Calculated properties

crystal; space group; system; experiment; theory; remark; result
LaTiZnGe2; I-4m2; -; -; PET-OMat-S (machine-learned potential); -; "shear modulus (Hill average) 42.15 GPa; Young's modulus (Hill average) 107.6 GPa; elastic constant C11 127.5 GPa; elastic constant C12 63.79 GPa; elastic constant C13 57.16 GPa; elastic constant C33 113.6 GPa"
CaCuP; P6_3/mmc; -; -; r2SCAN-L; doubtful: the average over energy may be far from the value at the Fermi level itself, and can even change the other way; density of states within about 0.2 eV of the Fermi level 0.087 states/eV per atom
SiNH6F; R3m; -; -; r2SCAN+D3(BJ); -; "density 1.248 g/cm³; mean distance to the nearest neighbour 1.302 Å; lattice constant a 4.564 Å; mean distance from the Si site to its 3 nearest neighbours 1.470 Å"
ordered Hf1.5Zr0.5Pd; P4mm; -; -; PBEsol; -; volume 19.0 Å³ per atom
platinum pernitride; Pa-3; (001) in-plane biaxial strain of +0.8%; -; GW (G0W0@r2SCAN); -; theoretical band gap 2.01 eV
Pd5Cd; P4/mmm; -; -; r2SCAN; without LO-TO splitting; highest zone-center phonon 207 cm⁻¹
InAl2NAs2; Imm2; (100) in-plane biaxial strain of -0.75%; -; BLYP; -; "energy relative to the unstrained cell 1.160 meV/atom; mean in-plane stress, positive in tension -1.207 GPa"
Sr2PtPd; Fm-3m; fixed Ca2PtPd cell; -; LDA; -; density of states within about 0.2 eV of the Fermi level 0.169 states/eV per atom
Rh2In2Sn; P-3m1; (0001) in-plane biaxial strain of +3%; -; PBEsol; -; volume 19.6 Å³ per atom
Ba6ZrSe8; Fm-3m; -; -; r2SCAN; -; "lowest optical phonon at the zone centre (negative if imaginary) 46.31 cm⁻¹; mean lattice thermal conductivity at 300 K 2.051 W/(m K); mean lattice thermal conductivity at 300 K with a single isotope of each element 2.064 W/(m K)"
Na2Li2TiO4; C2/m; fixed Na2Li2HfO4 cell; -; HSE06; -; theoretical smallest direct gap 4.262 eV
ordered Cs0.5K0.5NaTe; P4mm; +2.4% equibiaxial strain in (110), other strain components zero; -; PBEsol; -; "energy relative to the unstrained cell 4.927 meV/atom; mean in-plane stress, positive in tension 0.831 GPa"
rhombohedral Sb; R-3m; -0.5% biaxial strain in the (11-20) plane; unstrained Sb (R-3m): volume = 29.96 Å³/atom (4 K, diffraction); LDA; -; volume 29.5 Å³ per atom
strontium diphosphate; C2/m; -; -; MACE-MPA-0+D3(BJ) (machine-learned potential); -; formation energy -2.98 eV per atom
HfZr3S8; Pm; -; -; PET-MAD-S 1.6+D3(BJ) (machine-learned potential); -; formation energy -1.89 eV per atom
Cs3TlCl4; I4/mmm; -; -; r2SCAN; -; formation energy -1.97 eV per atom
Sc2NbVSi2; P-4m2; -; -; HSE06; -; theoretical band gap 0.00 eV
Al3PAs2; Imm2; -; -; PET-OMAD-S (machine-learned potential); without LO-TO splitting; highest zone-center phonon 413 cm⁻¹
Sr2MnCdO2Se2; Cm; -; -; WC; -; magnetic moment 0.00 μB per atom
calcium sulphate; Pmn2_1; -; -; DD-r2SCANH; -; theoretical band gap 10.27 eV
TiZnAl; P-6m2; -; -; MS2; -; "density of states within about 0.2 eV of the Fermi level 0.426 states/eV per atom; mean Fermi velocity 3.712 10⁵ m/s"
ordered Na0.5Rb0.5O; Imm2; -; -; HSE06; -; theoretical smallest direct gap 3.459 eV
Sr2SBr2; R-3m; -; -; r2SCAN+D3(BJ); -; electron effective mass 0.75 electron masses
SrZnPdGe2; I-4m2; -; -; PET-MAD-S 1.6 (machine-learned potential); -; formation energy -0.60 eV per atom